First-principles data

At the r2SCAN+rVV10 level, V$_2$O$_5$ (vanadium pentoxide) in P4/n, tetragonal shows an E$_f$ of -2.51 eV/atom. Experiment gives V2O5 (Pmmn) a formation enthalpy of -1550 kJ/mol (298 K, Kubaschewski thermochemical tables).
According to HSE06, Ag$_2$Al$_2$HgSe$_5$ in Cm, monoclinic has a theoretical direct band gap of 0.99 eV.
According to r2SCAN, Ca$_7$O$_{24}$Ti$_8$Zn in R3, rhombohedral has an E$_f$ of -3.32 eV/atom.
At the r2SCAN level, B$_{14}$Ba$_6$O$_{27}$ in C2, monoclinic shows a static relative permittivity of 6.4.
At the PBE level, D022 Ga$_3$Ta shows a magnetization M of 0.00 Bohr magnetons per atom.
At the Boltzmann equation in PET-MAD, on a structure that the potential relaxed and DFT didn't level, AlB$_2$O$_6$Rh in R$\bar{3}$, rhombohedral (temperature: 300) shows a coherence fraction κ$_C$/κ$_L$ at 300 K (MLIP, BTE) of 1 %, a fraction of the scattering of heat-carrying phonons arising from four-phonon (4ph) processes at 300 K in a Boltzmann transport calculation with a machine learning interatomic potential (MLIP) of 2 %, a MLIP-BTE mean free path Λ$_{50}$ at 50% thermal conductivity accumulation at 300 K of 94.7 nm, a κ$_{lat}$ (a axis, 300 K, MLIP-BTE) of 44.17 W/(m K), a lattice thermal conductivity along the b axis at 300 K from the Boltzmann transport equation with a machine-learning potential of 44.17 W/(m K) and a κ$_L$,c(300 K) from MLIP + phonon BTE of 31.81 W/(m K).
According to HSE06, ordered BaSe$_{0.5}$S$_{0.5}$ in R$\bar{3}$m, rhombohedral has a volume of 34.6 Å3/atom.
At the r2SCAN+rVV10 level, Li$_2$Si$_4$O$_9$ (lithium tetrasilicate) in P2, monoclinic shows a theoretical band gap of 5.77 eV.